Computed values

fluorite-type Ga2Au (-1.5% axial strain in the [001] direction) was studied in CHGNet 0.3.0 (machine-learned potential), where its mean atomic volume equals 20 Å^3/atom. Experiment gives unstrained Ga2Au (Fm-3m) a volume of 18.57 Å³/atom (diffraction).
zinc-blende aluminum phosphide [#216] ((001) plane strained biaxially by -1%) was studied in GW (G0W0 from PBE), where its computed min. direct gap equals 4.187 eV. As measured, unstrained AlP (F-43m) has a smallest direct gap of 3.56 eV (300 K).
hexagonal cadmium sulphide (at 4.5 GPa) was studied in PBE+D3, where its directional harmonic mean hole mass ⟨1/m_h*⟩⁻¹ equals 0.360 m_0. As measured, CdS (P63mc) at ambient pressure has a hole mass of 0.8 m_e (300 K).
GaInP2 [#156] (+2.4% axial strain in the [0001] direction) was studied in PBEsol, where its C33 equals 149.9 GPa, its C44 equals 31.96 GPa, its elastic strain energy equals 5.521 meV per atom, its stress along the uniaxial loading direction (positive for tension) equals 3.424 GPa, its Poisson's ratio from the Hill-averaged bulk and shear moduli equals 0.257 and its aggregate compressional wave velocity V_P equals 5.205 km s⁻¹.